C2H7O8PSr (P21/c): theory against experiment

Volume
- calculated, r2SCAN+rVV10: 9.32 Å³/atom
- measured: 9.66 Å³/atom (298 K, diffraction)